Calculated properties

Fe4MnTa (space group No. 216)
functional: DFT (r2SCAN)
logarithmic volume derivative of the magnetic moment: 0.92
B: 175 GPa

EuN2H14B2 (space group No. 60)
functional: r2SCAN+rVV10
electron band mass: 0.70 m0

Np2MgK2S6 (space group No. 12)
functional: r2SCAN+rVV10
electron density-of-states effective mass: 9.5 m0
conduction band effective density of states N_c at 300 K: 7.4e+20 cm^-3
energy offset of the next same-spin conduction band: 0.05 eV
effective hole mass: 16 m0
m_dh*: 16 m0
effective valence band density of states (300 K): 1.6e+21 cm^-3

Rh4Sb3As (space group No. 6)
functional: DFT (r2SCAN)
formation energy: -0.5 eV per atom

VZnTl2F6 (space group No. 225)
functional: r2SCAN+U
formation energy: -2.5 eV per atom

AuCuBaP (space group No. 129)
functional: DFT (r2SCAN)
electronic density of states at the Fermi level N(E_F): 0.44 per eV per atom

Mo2C (space group No. 162)
functional: DFT (r2SCAN)
remark: metallic, and in good metals electrons carry most of the heat
carrier thermal conductivity at 300 K according to the Wiedemann–Franz law: 15 W m-1 K-1
bulk modulus divided by modulus of rigidity: 2.02
longitudinal elastic wave velocity (v_l): 7.55 km s⁻¹
transverse sound velocity: 4.12 km s⁻¹
average sound velocity: 4.60 km s⁻¹
Debye temperature (Θ_D): 591 K
glass limit of κ_lat: 1.6 W m-1 K-1
measured: Mo2C (Pbcn): longitudinal speed of sound = 6.906 km/s (polycrystal, ultrasonic pulse-echo), transverse speed of sound = 3.905 km/s (polycrystal, ultrasonic pulse-echo), mean speed of sound = 4.343 km/s (polycrystal, ultrasonic pulse-echo); MoC0.5 (α-Mo2C, orthorhombic, Pbcn): Debye temperature = 473 K (calorimetric, carbon ordered, low-temperature heat capacity)

SmLiGe (space group No. 189)
functional: DFT (r2SCAN)
average Bader volume of Li: 3.8 Å³
average Bader volume of Sm: 21.5 Å³
average Bader volume of Ge: 39.4 Å³